Within SG4, Ga3Al2As3P2 (Cm) is found to have a volume per atom of 22 Å³/atom.
barium gallium selenide (BaGa2Se4) (I4/m) was studied in GGA-PBEsol, where its volume per atom equals 27 Å³/atom.
the Pd-Cu-Zn compound Pd3CuZn2 (P4/mmm) was studied in r2SCAN+rVV10, where its volume per atom equals 13 Å³/atom.
the Nb-Ni-Co compound Nb2Ni3Co (R-3m) (at 5 gigapascals) was studied in PET-MAD-S 1.6 (machine-learned potential), where its volume per atom equals 12 Å³/atom.
Within r²SCAN, niobium tungsten oxide (Nb3WO8) (Pm-3m) is found to have a volume per atom of 10 Å³/atom.
L12 Pd3V was studied in GGA-PBEsol, where its volume per atom equals 14 Å³/atom. In the lab, Pd3V (I4/mmm) shows a volume of 14.34 Å³/atom (diffraction).
strontium silver oxide (SrAgO2) (P4/mmm) (uniaxial [001] strain of +0.8%) was studied in r2SCAN+D4, where its volume per atom equals 15 Å³/atom.
Within r²SCAN, the Ba-Cu-Sn compound BaCuSn (P4/nmm) is found to have a volume per atom of 29 Å³/atom.
Within vdW-DF2, C4GeSi4Sn (I-4) is found to have a volume per atom of 14 Å³/atom.
Within HSE, Ba2La2O2SSe2 (C2/m) is found to have a volume per atom of 27 Å³/atom.
ClInO (Pmmn) was studied in r2SCAN+D3(BJ), where its volume per atom equals 19 Å³/atom.
the Ru-Rh-Pt compound Ru2RhPt (P2/m) was studied in optB86b-vdW, where its volume per atom equals 14 Å³/atom.
Within r2SCAN+SOC, Si3Ge2Sn (P3m1) is found to have a volume per atom of 23 Å³/atom.
Within r²SCAN, lead telluride (PbTe) (P63/mmc) (biaxial ε∥ = -2.4%, (11-20) plane) is found to have a volume per atom of 35 Å³/atom. As measured, unstrained PbTe (Fm-3m) has a volume of 33.60 Å³/atom (diffraction).
Within HSE, CaBi2HfO6 (R3) (-3.6% biaxial strain in the (0001) plane) is found to have a volume per atom of 15 Å³/atom.
Within HSE06+D3(BJ), strontium tin iodide (Sr2SnI6) (C2/m) is found to have a volume per atom of 42 Å³/atom.
Within BEEF-vdW, BaCu2F2S2Sr (P4mm) is found to have a volume per atom of 19 Å³/atom.
CsGeHgRbSe4 (I-4) was studied in PET-OMAD-S (machine-learned potential), where its volume per atom equals 33 Å³/atom.
HfWSe4 (C2/m) was studied in rVV10, where its volume per atom equals 23 Å³/atom.
Nb2MoAu2 (I4/mmm) was studied in r²SCAN, where its volume per atom equals 17 Å³/atom.
Zr8Co3Ni (P422) was studied in r²SCAN, where its volume per atom equals 18 Å³/atom.
Within r2SCAN+rVV10, the La-Y-Co compound LaYCo (Immm) (uniaxial [100] strain of -0.8%) is found to have a volume per atom of 25 Å³/atom.
barium gallium silicide (Ba2Ga3Si) (P-6m2) was studied in HSE, where its volume per atom equals 28 Å³/atom.
the Mg-Cu-Al compound MgCuAl (P-62m) was studied in r²SCAN, where its volume per atom equals 16 Å³/atom.
the Cu-Sn compound CuSn4 (Ccce) (uniaxial [010] strain of -2%) was studied in r²SCAN, where its volume per atom equals 24 Å³/atom.
F6GeInLi (P312) was studied in GGA-PBEsol, where its volume per atom equals 15 Å³/atom.
Within SCAN, the Ni-Al compound NiAl3 (Pmmm) is found to have a volume per atom of 14 Å³/atom.
Within TM, Pb5S2Se3 (R3m) is found to have a volume per atom of 35 Å³/atom.
Within HISS+SOC, tin mercury lead sulfide (Sn3Hg2PbS6) (P-31m) (remark: doubtful: it relaxed to a cell whose proportions differ from the given one's by over 8%) is found to have a volume per atom of 25 Å³/atom.
HfSe6Te2Zr3 (P3m1) (biaxial ε∥ = +1.5%, (0001) plane) was studied in rVV10, where its volume per atom equals 28 Å³/atom.
Within GFN1-xTB (tight binding), anatase O2Ti is found to have a volume per atom of 10 Å³/atom. As measured, it has a volume of 11.37 Å³/atom (298 K, diffraction).
Ca2ZnO3 (Pnma) was studied in GGA-PBEsol, where its volume per atom equals 12 Å³/atom.